Simulation summary

We ran r²SCAN on CaZr₂N₃ (space group P3̄m1, #164) and found that its shear modulus is 147 GPa and its Young's modulus is 355 GPa. We ran PBEsol on AlSi2P (space group R3m) and found that its shear modulus is 52 GPa and its Young's modulus is 131 GPa. In experiments on Mo2C (Pbcn), the shear modulus is 139 GPa (ultrasonic pulse-echo) and the Young's modulus is 351 GPa (ultrasonic pulse-echo). We ran r²SCAN on Mo2C (space group Pbcn) and found that its shear modulus is 156 GPa and its Young's modulus is 401 GPa. When Ru₂NbIn (space group Fm3̄m, #225) is calculated with r2SCAN+rVV10, the shear modulus is 115 GPa and the Young's modulus is 297 GPa. We ran r2SCAN+rVV10 on LuHfPO₂ (space group P3m1, #156) and found that its shear modulus is 95 GPa and its Young's modulus is 239 GPa. We ran r²SCAN on In₅Se₂S₄ (space group R3̄m, #166) and found that its shear modulus is 13 GPa and its Young's modulus is 35 GPa. When Mg₄Pt₇Ga₆ (space group Im3̄m, #229) is calculated with r²SCAN, the shear modulus is 49 GPa and the Young's modulus is 131 GPa. We ran r²SCAN on NbGeAs (space group P4/nmm, #129) and found that its shear modulus is 92 GPa and its Young's modulus is 229 GPa.